We ran r²SCAN on scheelite VSmO4 (remark: without LO-TO splitting) and found that its highest zone-center phonon frequency is 852 cm⁻¹. Experiment gives VSmO4 (I41/amd) a highest zone-centre phonon of 873 cm⁻¹ (powder, Raman scattering).

We ran HSE on orthorhombic ZrCuKSe3 (space group Cmcm, no. 63) and found that its computed least direct gap is 1.00 eV. Experiment gives ZrCuKSe3 (Cmcm) a band gap of 0.9 eV (powder, diffuse reflectance).

When orthorhombic Mg2NaRbF6 (space group Cmc2_1, no. 36) is calculated with r²SCAN, the electronic permittivity is 2.01, the lowest optical vibration is 37 cm⁻¹, the highest vibration at Γ, with the longitudinal shift is 570 cm⁻¹ and the frequency of Na in step with its own copies is 126 cm⁻¹.

When cubic Na3SbS4 (space group I-43m, no. 217) is calculated with GGA-PBEsol, the density is 2.95 g/cm³.